First-principles data

| crystal | symmetry | experiment | method | remark | formation energy [eV/atom] |
|---|---|---|---|---|---|
| ordered Sn0.5Ge0.5 | R-3m, rhombohedral | - | PBE | - | 0.10 |
| Ti3Sn | Cmcm | - | PET-MAD-S 1.6 (machine-learned potential) | - | -0.33 |
| Ni2Co3Si10 | C2/m, monoclinic | - | PBE | - | -0.45 |
| InTe | R3m | InTe (I4/mcm): formation enthalpy -71.2 kJ/mol (298.15 K, direct synthesis in a calorimetric bomb) | SevenNet-0 (machine-learned potential) | doubtful: it includes the strain energy of another functional's geometry | -0.34 |
| FeSi-type RhGe | - | RhGe (Pnma): formation enthalpy -113.8 kJ/mol, or -0.5897 eV/atom (direct synthesis calorimetry) | PBE | doubtful: it includes the strain energy of another functional's geometry | -0.49 |
| CoSi2 | P4/mmm, tetragonal | CoSi2 (Fm-3m): formation enthalpy -98.7 kJ/mol (powder, 298 K, Knudsen effusion mass spectrometry) | PBEsol | - | -0.43 |
| SiS2 | Pa-3, cubic | SiS2 (Ibam): formation enthalpy -250 kJ/mol, or -0.88 eV/atom (298 K, thermochemical tables) | PET-OMat-S+D3(BJ) (machine-learned potential) | - | -0.37 |
| SiGe4C3 | P-43m, cubic | - | PBE | - | 0.56 |
| LaH3O3 | P6_3/m, hexagonal | formation enthalpy -1415.5 kJ/mol | WC | doubtful: it includes the strain energy of another functional's geometry | -2.05 |
| Ta3HfSe5O3 | Pmm2, orthorhombic | - | PBEsol | - | -1.43 |
| Sn4CuPd3 | P-3m1, trigonal | - | PBE | - | -0.38 |
| tetragonal GeS2 | I-42d | GeS2 (P21/c): formation enthalpy -125 kJ/mol (at 298 K, by fluorine bomb calorimetry) | r2SCAN+D3(BJ) | doubtful: it includes the strain energy of another functional's geometry | -0.46 |